Simulation summary

Ga1 In3 Se2 Te2 in #156 | HSE06@PBE | calculated largest eigenvalue gap in the neighborhood of the Fermi level: 0.681 eV | calculated HOMO-LUMO gap: 0.681 eV
S3 Se1 Sn2, neutral antisite S on the Se sublattice (S_Se) in a sheet, supercell of 36 atoms | DFT-HSE06 | calculated largest eigenvalue gap in the neighborhood of the Fermi level: 2.009 eV | calculated HOMO-LUMO gap: 2.009 eV
PbAs2O6 in P-31m, Ge substituting for As, 1 in 6 | DFT-PBEsol | calculated largest eigenvalue gap in the neighborhood of the Fermi level: 2.021 eV | calculated HOMO-LUMO gap: 0.000 eV
CsK3Cl4 in C2/m, Rb substituting for Cs, 1 in 4 | DFT-PBE | calculated largest eigenvalue gap in the neighborhood of the Fermi level: 4.949 eV | calculated HOMO-LUMO gap: 4.949 eV
tetragonal SiS2, substitutional As on the S site (As_S), 25% As doping | HSE06@PBE | calculated largest eigenvalue gap in the neighborhood of the Fermi level: 1.225 eV | cell spin magnetic moment: 1 μ_B | largest local spin magnetic moment μ_spin: 0.292 μ_B
tungsten molybdenum sulfide (W3MoS8) in #25, substitutional P on the S site (P_S) (site 1 of 4), 1/16 substitution | optB88-vdW | calculated largest eigenvalue gap in the neighborhood of the Fermi level: 0.564 eV | calculated HOMO-LUMO gap: 0.000 eV [expt.: Mo0.25W0.75S2 (alloy, P63/mmc): band gap 2.27 eV (1 layer, 300 K, scanning tunnelling spectroscopy)]
hafnium zirconium oxide (Hf3ZrO8) in #38 | DFT-PBEsol | calculated largest eigenvalue gap in the neighborhood of the Fermi level: 4.350 eV | calculated HOMO-LUMO gap: 4.350 eV
molybdenum tungsten sulfide (MoWS4) in #187, biaxially strained by -1% in the (0001) plane | DFT-HSE06 | calculated largest eigenvalue gap in the neighborhood of the Fermi level: 1.449 eV | calculated HOMO-LUMO gap: 1.449 eV [expt.: unstrained MoWS4 (alloy, P63/mmc): band gap 1.4 eV (photoluminescence at ambient conditions)]
scandium aluminum oxide (ScAl3O6) in #146 | HSE03 | calculated largest eigenvalue gap in the neighborhood of the Fermi level: 6.921 eV | calculated HOMO-LUMO gap: 6.921 eV
CdZnTe2 in P3m1, In substituting for Cd (site 3 of 3), 1 in 9 | DFT-PBEsol | calculated largest eigenvalue gap in the neighborhood of the Fermi level: 0.557 eV | calculated HOMO-LUMO gap: 0.000 eV
WMoSSe3 in P3m1, neutral W-on-Mo antisite, 24-atom cell | HSEsol | calculated largest eigenvalue gap in the neighborhood of the Fermi level: 1.212 eV | calculated HOMO-LUMO gap: 1.212 eV
Mg3 S1 Se2 in #119 | DFT (LDA) | calculated largest eigenvalue gap in the neighborhood of the Fermi level: 2.556 eV | calculated HOMO-LUMO gap: 2.556 eV
zirconium titanium oxide (ZrTi3O8) in #21, neutral O vacancy defect (Vac_O) (site 3 of 3), supercell of 36 atoms | optB88-vdW (remark: doubtful: the moment doesn't fit the electron count, so bands are partly filled on this k-mesh) | calculated largest eigenvalue gap in the neighborhood of the Fermi level: 2.649 eV | calculated HOMO-LUMO gap: 0.000 eV
TiGeO4 in C2/c, Zr substituting for Ti, 1 in 4 | PBE0 | calculated largest eigenvalue gap in the neighborhood of the Fermi level: 5.045 eV | calculated HOMO-LUMO gap: 5.045 eV
indium aluminum nitride (In2AlN3) in #156 | DFT-HSE06 | calculated largest eigenvalue gap in the neighborhood of the Fermi level: 1.365 eV | calculated HOMO-LUMO gap: 1.365 eV
Ge1 O8 Si3 in #65 | RPBE | calculated largest eigenvalue gap in the neighborhood of the Fermi level: 3.836 eV | calculated HOMO-LUMO gap: 3.836 eV
S1 Se1 Zn2 in #156, neutral Zn vacancy defect (Vac_Zn) (next to 1 S and 3 Se), biaxially strained by -3% in the (0001) plane, cell of 36 atoms | DFT-HSE06 | calculated largest eigenvalue gap in the neighborhood of the Fermi level: 1.953 eV | calculated HOMO-LUMO gap: 0.514 eV | cell spin magnetic moment: 2 μ_B | largest local spin magnetic moment μ_spin: 0.294 μ_B
4H-SiC in #186, substitutional In on the Si site (In_Si) (site 2 of 2), 1/16 substitution | GFN1-xTB (tight binding) | calculated largest eigenvalue gap in the neighborhood of the Fermi level: 2.042 eV | calculated HOMO-LUMO gap: 0.000 eV [expt.: undoped SiC (4H, P63mc): band gap 3.3 eV (approximate)]
Ga2CS in R3m | rSCAN | calculated largest eigenvalue gap in the neighborhood of the Fermi level: 1.193 eV | calculated HOMO-LUMO gap: 1.193 eV
scandium indium nitride (ScInN2) in #166 | mBJ | calculated largest eigenvalue gap in the neighborhood of the Fermi level: 2.750 eV | calculated HOMO-LUMO gap: 2.750 eV
GeSiN2O in Cc, Al substituting for Ge, 16.7% Al | DFT-r2SCAN | calculated largest eigenvalue gap in the neighborhood of the Fermi level: 4.435 eV | calculated HOMO-LUMO gap: 0.000 eV
gallium sulfide (GaS) in #166 | DFT-HSE06 | calculated largest eigenvalue gap in the neighborhood of the Fermi level: 2.435 eV | calculated HOMO-LUMO gap: 2.435 eV [expt.: GaS (3-layer polytype, R-3m): band gap 2.55 eV (film, room-temperature photoluminescence)]
LuAlO3 in R3c | mBJ | calculated largest eigenvalue gap in the neighborhood of the Fermi level: 7.319 eV | calculated HOMO-LUMO gap: 7.319 eV
MgAgAs-type TiPtGe, neutral Pt vacancy defect (Vac_Pt), supercell of 24 atoms | DFT-PBEsol | calculated largest eigenvalue gap in the neighborhood of the Fermi level: 0.631 eV | calculated HOMO-LUMO gap: 0.631 eV